Relaxed structures from a DFT study of Ni on Si's site in Si (Fd-3m)

They can include metastable forms, forms that only their symmetry keeps from distorting, and reference structures, such as a clean host or a free molecule. Many lattices were held, and may come from another functional.

A supercell with the defect (1 Ni and 63 Si atoms, charge -1, net moment 1 μB), relaxed in r2SCAN:
64
Lattice="0 0 10.8796 0 -10.8796 0 10.8796 0 0" pbc="T T T"
Ni 0.678 -10.2 0.681
Si 6.12 -10.2 0.681
Si 3.408 -7.472 0.676
Si 8.831 -7.471 0.686
Si 0.68 -4.76 0.681
Si 6.119 -4.76 0.681
Si 3.408 -2.048 0.685
Si 8.831 -2.049 0.676
Si 10.243 -8.883 1.911
Si 1.996 -0.637 1.91
Si 4.758 -8.838 2.042
Si 2.041 -6.122 2.042
Si 7.474 -6.114 2.044
Si 4.765 -3.406 2.044
Si 10.198 -3.398 2.042
Si 7.482 -0.682 2.042
Si 3.369 -10.219 3.353
Si 8.87 -10.181 3.354
Si 0.661 -7.51 3.354
Si 6.124 -7.484 3.405
Si 3.396 -4.756 3.405
Si 8.844 -4.764 3.405
Si 0.699 -2.01 3.353
Si 6.116 -2.036 3.405
Si 2.03 -8.85 4.733
Si 10.21 -0.67 4.733
Si 7.495 -8.847 4.754
Si 4.755 -6.125 4.764
Si 10.207 -6.136 4.754
Si 2.032 -3.385 4.754
Si 7.484 -3.395 4.764
Si 4.744 -0.673 4.754
Si 0.68 -10.2 6.121
Si 6.119 -10.2 6.12
Si 3.386 -7.493 6.113
Si 8.853 -7.493 6.128
Si 0.68 -4.76 6.121
Si 6.12 -4.76 6.121
Si 3.387 -2.027 6.128
Si 8.853 -2.027 6.114
Si 10.21 -8.85 7.508
Si 4.744 -8.847 7.487
Si 2.032 -6.136 7.487
Si 7.484 -6.125 7.478
Si 4.755 -3.396 7.478
Si 10.207 -3.385 7.488
Si 2.03 -0.67 7.508
Si 7.495 -0.673 7.488
Si 6.116 -7.484 8.836
Si 3.396 -4.764 8.836
Si 8.844 -4.756 8.836
Si 6.124 -2.036 8.836
Si 3.369 -10.181 8.888
Si 8.87 -10.219 8.888
Si 0.699 -7.511 8.888
Si 0.661 -2.01 8.888
Si 7.482 -8.838 10.199
Si 4.765 -6.115 10.198
Si 10.198 -6.122 10.199
Si 2.042 -3.398 10.199
Si 7.474 -3.406 10.198
Si 4.758 -0.682 10.199
Si 1.996 -8.884 10.331
Si 10.243 -0.637 10.33

A supercell with the defect (1 Ni and 215 Si atoms, charge -1, net moment 1 μB), relaxed in r2SCAN:
216
Lattice="0 0 16.3194 0 -16.3194 0 16.3194 0 0" pbc="T T T"
Si 6.121 -15.644 0.676
Si 11.561 -15.637 0.681
Si 3.396 -12.923 0.676
Si 8.839 -12.921 0.679
Si 14.217 -12.857 0.696
Si 0.677 -10.201 0.68
Si 6.12 -10.2 0.681
Si 11.535 -10.175 0.68
Si 3.399 -7.483 0.678
Si 8.838 -7.477 0.68
Si 14.28 -7.48 0.679
Si 0.684 -4.761 0.677
Si 6.141 -4.781 0.674
Si 11.562 -4.758 0.682
Si 3.465 -2.105 0.66
Si 8.842 -2.04 0.678
Si 14.286 -2.033 0.679
Ni 0.668 -15.61 0.802
Si 2.048 -0.695 1.816
Si 15.609 -14.253 1.907
Si 4.761 -14.276 2.033
Si 10.199 -14.278 2.042
Si 2.034 -11.566 2.039
Si 7.479 -11.561 2.041
Si 12.876 -11.517 2.048
Si 4.756 -8.842 2.041
Si 10.186 -8.827 2.043
Si 15.637 -8.839 2.042
Si 2.039 -6.122 2.039
Si 7.487 -6.127 2.041
Si 12.92 -6.119 2.041
Si 4.797 -3.438 2.041
Si 10.202 -3.396 2.041
Si 15.635 -3.403 2.035
Si 7.481 -0.679 2.039
Si 12.925 -0.674 2.041
Si 3.351 -15.661 3.307
Si 14.292 -15.594 3.349
Si 0.634 -12.934 3.347
Si 0.702 -1.995 3.311
Si 8.84 -15.64 3.401
Si 6.12 -12.924 3.399
Si 11.553 -12.913 3.404
Si 3.392 -10.203 3.397
Si 8.836 -10.199 3.402
Si 14.272 -10.193 3.404
Si 0.679 -7.481 3.402
Si 6.117 -7.481 3.399
Si 11.558 -7.477 3.402
Si 3.402 -4.762 3.396
Si 8.84 -4.757 3.4
Si 14.283 -4.762 3.4
Si 6.121 -2.042 3.396
Si 11.562 -2.033 3.398
Si 2.017 -14.289 4.698
Si 12.922 -14.281 4.748
Si 15.64 -11.563 4.747
Si 2.033 -3.373 4.722
Si 4.73 -0.674 4.719
Si 15.648 -0.658 4.698
Si 7.478 -14.28 4.762
Si 4.753 -11.564 4.755
Si 10.193 -11.559 4.766
Si 2.037 -8.842 4.763
Si 7.474 -8.841 4.762
Si 12.919 -8.833 4.767
Si 4.756 -6.122 4.763
Si 10.201 -6.115 4.762
Si 15.639 -6.119 4.763
Si 7.481 -3.396 4.763
Si 12.923 -3.394 4.756
Si 10.201 -0.677 4.764
Si 0.678 -15.639 6.09
Si 6.101 -15.643 6.101
Si 11.562 -15.632 6.118
Si 3.379 -12.939 6.086
Si 8.836 -12.921 6.127
Si 14.278 -12.919 6.11
Si 0.672 -10.203 6.117
Si 6.113 -10.205 6.119
Si 11.56 -10.2 6.123
Si 3.396 -7.482 6.123
Si 8.839 -7.479 6.118
Si 14.281 -7.477 6.128
Si 6.117 -4.758 6.119
Si 11.564 -4.754 6.12
Si 0.683 -4.743 6.102
Si 3.393 -2.033 6.101
Si 8.841 -2.037 6.123
Si 14.298 -2.02 6.087
Si 4.744 -14.282 7.466
Si 10.201 -14.28 7.485
Si 15.642 -14.282 7.467
Si 2.034 -11.573 7.466
Si 7.472 -11.562 7.484
Si 12.923 -11.563 7.481
Si 4.755 -8.845 7.483
Si 10.198 -8.839 7.481
Si 15.64 -8.841 7.485
Si 2.038 -6.111 7.476
Si 7.478 -6.119 7.479
Si 12.922 -6.112 7.485
Si 4.753 -3.393 7.471
Si 10.205 -3.395 7.484
Si 15.641 -3.384 7.466
Si 2.033 -0.674 7.466
Si 7.47 -0.678 7.475
Si 12.932 -0.675 7.467
Si 3.392 -15.641 8.837
Si 8.838 -15.638 8.843
Si 14.288 -15.639 8.839
Si 0.679 -12.928 8.838
Si 6.106 -12.927 8.835
Si 11.565 -12.923 8.846
Si 3.393 -10.215 8.834
Si 8.838 -10.201 8.84
Si 14.282 -10.205 8.846
Si 0.678 -7.478 8.843
Si 6.118 -7.482 8.838
Si 11.561 -7.478 8.84
Si 3.397 -4.753 8.839
Si 8.842 -4.759 8.838
Si 14.286 -4.747 8.836
Si 0.681 -2.032 8.837
Si 6.112 -2.037 8.839
Si 11.574 -2.034 8.836
Si 2.034 -14.286 10.209
Si 7.469 -14.283 10.199
Si 12.931 -14.281 10.209
Si 4.749 -11.57 10.206
Si 10.2 -11.561 10.2
Si 15.641 -11.571 10.208
Si 2.037 -8.854 10.201
Si 7.477 -8.841 10.201
Si 12.921 -8.84 10.2
Si 4.758 -6.119 10.195
Si 10.201 -6.117 10.202
Si 15.643 -6.108 10.201
Si 2.039 -3.391 10.204
Si 7.479 -3.398 10.196
Si 12.93 -3.389 10.207
Si 4.751 -0.679 10.204
Si 10.215 -0.677 10.203
Si 15.646 -0.674 10.21
Si 0.683 -15.642 11.585
Si 6.111 -15.639 11.566
Si 11.582 -15.641 11.579
Si 3.393 -12.93 11.577
Si 8.836 -12.923 11.555
Si 14.293 -12.933 11.582
Si 0.681 -10.22 11.577
Si 6.116 -10.206 11.557
Si 11.562 -10.202 11.561
Si 3.399 -7.488 11.551
Si 8.841 -7.481 11.56
Si 14.283 -7.475 11.555
Si 6.12 -4.76 11.556
Si 11.566 -4.756 11.558
Si 0.679 -4.749 11.568
Si 3.391 -2.031 11.574
Si 8.848 -2.039 11.551
Si 14.291 -2.032 11.579
Si 4.745 -14.293 12.942
Si 10.2 -14.279 12.917
Si 7.476 -11.564 12.919
Si 12.922 -11.562 12.923
Si 4.756 -8.845 12.917
Si 10.201 -8.84 12.921
Si 15.638 -8.84 12.916
Si 2.04 -6.126 12.91
Si 7.48 -6.12 12.919
Si 12.925 -6.115 12.919
Si 4.761 -3.401 12.917
Si 10.206 -3.395 12.918
Si 15.654 -3.382 12.946
Si 7.486 -0.681 12.91
Si 15.649 -14.288 12.965
Si 2.029 -11.593 12.96
Si 2.04 -0.679 12.958
Si 12.957 -0.667 12.964
Si 3.378 -15.629 14.334
Si 8.841 -15.64 14.276
Si 6.115 -12.923 14.28
Si 11.559 -12.923 14.279
Si 3.398 -10.205 14.282
Si 8.838 -10.204 14.278
Si 14.283 -10.199 14.279
Si 0.68 -7.481 14.276
Si 6.12 -7.487 14.276
Si 11.564 -7.478 14.278
Si 3.404 -4.775 14.269
Si 8.847 -4.76 14.276
Si 14.284 -4.754 14.281
Si 0.671 -2.014 14.34
Si 6.134 -2.044 14.269
Si 11.567 -2.037 14.283
Si 14.341 -15.653 14.371
Si 0.697 -12.975 14.365
Si 7.48 -14.281 15.638
Si 12.922 -14.269 15.649
Si 4.759 -11.56 15.641
Si 10.198 -11.559 15.64
Si 15.629 -11.562 15.648
Si 2.037 -8.842 15.64
Si 7.48 -8.841 15.639
Si 12.918 -8.839 15.64
Si 4.763 -6.127 15.636
Si 10.202 -6.119 15.64
Si 15.641 -6.12 15.639
Si 2.055 -3.417 15.629
Si 7.487 -3.403 15.636
Si 12.922 -3.397 15.643
Si 4.776 -0.694 15.628
Si 10.201 -0.677 15.64
Si 1.995 -14.385 15.797
Si 15.754 -0.627 15.81

A supercell with the defect (1 Ni and 63 Si atoms, charge -1, net moment 1 μB), relaxed in HSE06 with r2SCAN's correction to the forces for the k-mesh:
64
Lattice="0 0 10.8634 0 -10.8634 0 10.8634 0 0" pbc="T T T"
Si 6.11 -10.183 0.675
Si 3.405 -7.455 0.679
Si 8.788 -7.43 0.653
Si 0.678 -4.752 0.675
Si 6.118 -4.761 0.671
Si 3.452 -2.094 0.669
Si 8.813 -2.048 0.678
Ni 0.72 -10.226 0.759
Si 10.195 -8.836 1.842
Si 2.071 -0.714 1.917
Si 4.747 -8.827 2.039
Si 2.039 -6.104 2.04
Si 7.457 -6.099 2.045
Si 10.185 -3.39 2.039
Si 7.463 -0.681 2.039
Si 4.781 -3.422 2.051
Si 3.378 -10.222 3.348
Si 8.869 -10.163 3.32
Si 0.658 -7.51 3.32
Si 0.715 -2.021 3.349
Si 6.113 -7.477 3.397
Si 3.393 -4.752 3.406
Si 8.835 -4.756 3.398
Si 6.111 -2.034 3.406
Si 2.021 -8.846 4.708
Si 7.488 -8.835 4.74
Si 10.193 -6.13 4.74
Si 10.204 -0.662 4.708
Si 4.746 -6.12 4.76
Si 2.031 -3.383 4.759
Si 7.478 -3.387 4.76
Si 4.741 -0.673 4.759
Si 0.678 -10.183 6.107
Si 6.114 -10.187 6.115
Si 3.373 -7.491 6.093
Si 8.84 -7.483 6.114
Si 0.681 -4.756 6.115
Si 6.11 -4.752 6.107
Si 3.38 -2.022 6.128
Si 8.849 -2.015 6.093
Si 4.717 -8.837 7.481
Si 10.191 -8.833 7.498
Si 2.025 -6.133 7.475
Si 7.469 -6.111 7.461
Si 4.747 -3.389 7.469
Si 10.195 -3.359 7.481
Si 2.02 -0.661 7.507
Si 7.49 -0.668 7.475
Si 6.094 -7.468 8.809
Si 3.388 -4.761 8.815
Si 8.826 -4.736 8.809
Si 6.119 -2.03 8.815
Si 3.341 -10.157 8.899
Si 8.853 -10.201 8.875
Si 0.694 -7.495 8.875
Si 0.652 -1.984 8.898
Si 7.452 -8.817 10.169
Si 4.752 -6.103 10.181
Si 10.175 -6.094 10.169
Si 2.037 -3.394 10.18
Si 7.461 -3.395 10.181
Si 4.752 -0.678 10.181
Si 1.955 -8.842 10.352
Si 10.2 -0.598 10.351
